## Pb4SnS3Se2 (Imm2)
revPBE0 results
calculated band gap: 1.4 eV

## rhombohedral CsIrSe2 (R-3m)
PBEsol results
calculated band gap: 0.9 eV

## orthorhombic I3Rb2Tl (Immm), +0.75% biaxial strain in the (001) plane
HSE06 results
calculated band gap: 4.2 eV

## rhombohedral Al5AsNP3 (R3m)
MS0 results
calculated band gap: 0.4 eV

## tetragonal BaGa2In2 (I4/mmm), at 2 GPa
HSE06 results
calculated band gap: 0.0 eV

## Co8B3C (P422)
HSE06 results
remark: doubtful: it relaxed to a cell whose proportions differ from the given one's by over 8%
calculated band gap: 0.0 eV

## tetragonal Ca8GeP2Sn (I4/mmm)
r2SCAN results
calculated band gap: 0.0 eV

## xenotime-type O4PSc
LDA+U results
calculated band gap: 4.3 eV
measured: optical gap = 7.5 eV (powder, exciton peak in VUV luminescence excitation spectrum)

## monoclinic CdCu2S2SiTe2 (C2)
MS2 results
calculated band gap: 0.9 eV

## HfZrRuZn (I4/mmm)
r2SCAN results
calculated band gap: 0.0 eV

## Na4Be4AsP3 (I4mm), at 9 GPa
HSE06 results
calculated band gap: 2.2 eV

## trigonal Cd6STe5 (P-3m1)
HISS+SOC results
calculated band gap: 0.0 eV

## MgNbVO2F8 (Cm), +1.2% uniaxial strain along [100]
HSE06+D3(BJ) results
calculated band gap: 4.8 eV

## tetragonal Al3Co2Ti (P4/mmm)
HISS results
calculated band gap: 0.0 eV

## trigonal Hg3Se2Te (P3m1), on the lattice of Cd3Se2Te
LC-ωPBE results
calculated band gap: 3.8 eV

## tetragonal CdCsLiSe2 (I-4m2)
HSE06 results
calculated band gap: 2.6 eV